DFT results

CuTe<sub>2</sub>Cl [P2<sub>1</sub>] | r2SCAN+rVV10 | calculated minimum direct band gap 1.01 eV
Li8Mn2ON4 [I4/m] | r2SCAN+rVV10 | calculated minimum direct band gap 0.28 eV
FePO4·H2O [C2/c] | r2SCAN+U+rVV10 | calculated minimum direct band gap 2.36 eV
InLuSrBr<sub>6</sub> [P-31c] | DFT-PBE | calculated minimum direct band gap 3.58 eV
CrMnKTe<sub>2</sub> [I-4m2] | DFT (r2SCAN) | calculated minimum direct band gap 0.81 eV
Ir<sub>2</sub>Sr<sub>3</sub>O<sub>9</sub> [C2] | DFT (r2SCAN) | calculated minimum direct band gap 0.73 eV
Ba4PdF10 [I4/m], no spin | hybrid DFT (HSE06) | calculated minimum direct band gap 4.54 eV | calculated density 5.10 g/cc
Na2LiPS4 [I-4] | hybrid DFT (HSE06) | calculated minimum direct band gap 3.61 eV | calculated density 2.05 g/cc | E<sub>hull</sub> (compound itself excluded from the hull) 14 meV per atom
BeZnGe<sub>2</sub>N<sub>4</sub> [I-42m] | DFT (r2SCAN) | calculated minimum direct band gap 2.69 eV
InBe<sub>2</sub>F<sub>7</sub> [C2/m] | DFT (r2SCAN) | calculated minimum direct band gap 6.68 eV
silver copper sulfide (AgCuS) [Cmcm] | hybrid DFT (HSE06) | calculated minimum direct band gap 1.03 eV; vs experiment: AgCuS (room-temperature orthorhombic (beta), Cmc21): band gap 0.9 eV (optical diffuse reflectance)
WZrCu<sub>6</sub>S<sub>8</sub> [F-43m] | hybrid DFT (HSE06) | calculated minimum direct band gap 2.37 eV
PdCs<sub>2</sub>Br<sub>4</sub>F<sub>2</sub> [I4/mmm] | hybrid DFT (HSE06) | calculated minimum direct band gap 2.01 eV
double perovskite MgBa<sub>2</sub>TeO<sub>6</sub> | hybrid DFT (HSE06) | calculated minimum direct band gap 4.11 eV | calculated fundamental gap including spin–orbit effects 4.11 eV | calculated density 6.48 g/cc | E<sub>hull</sub> (compound itself excluded from the hull) -63 meV per atom
Be<sub>3</sub>PN [Imma] | hybrid DFT (HSE06) | calculated minimum direct band gap 1.06 eV
AuAgF<sub>8</sub> [C2/c] | DFT-PBE | calculated minimum direct band gap 0.60 eV
chromium niobate (CrNbO<sub>4</sub>) [Cmmm] | r2SCAN+rVV10 | calculated minimum direct band gap 0.68 eV; vs experiment: CrNbO4 (alloy, P42/mnm): band gap 2.39 eV (UV-vis diffuse reflectance)
magnesium indium selenide (MgIn<sub>2</sub>Se<sub>4</sub>) [Fd-3m] | hybrid DFT (HSE06) | calculated minimum direct band gap 1.83 eV
K<sub>5</sub>SbTe [P4/mmm] | DFT-PBE | calculated minimum direct band gap 0.56 eV
ZnPdF6 [R-3] | hybrid DFT (HSE06) | calculated minimum direct band gap 3.93 eV | calculated density 4.65 g/cc | E<sub>hull</sub> (compound itself excluded from the hull) -81 meV per atom; vs experiment: density 4.9 g/cm³ (LiSbF6 type, X-ray)
magnesium silicon nitride (MgSiN<sub>2</sub>) [R-3m] | DFT (r2SCAN) | calculated minimum direct band gap 6.02 eV; vs experiment: MgSiN2 (Pna21): smallest direct gap 6.35 eV (film, optical transmittance)
BeK<sub>2</sub>S<sub>2</sub> [P2<sub>1</sub>/c] | hybrid DFT (HSE06) | calculated minimum direct band gap 4.23 eV
SnRbICl<sub>2</sub> [Pnma] | hybrid DFT (HSE06) | calculated minimum direct band gap 1.50 eV
ZrNa<sub>2</sub>S<sub>3</sub> [C2/m] | hybrid DFT (HSE06) | calculated minimum direct band gap 2.85 eV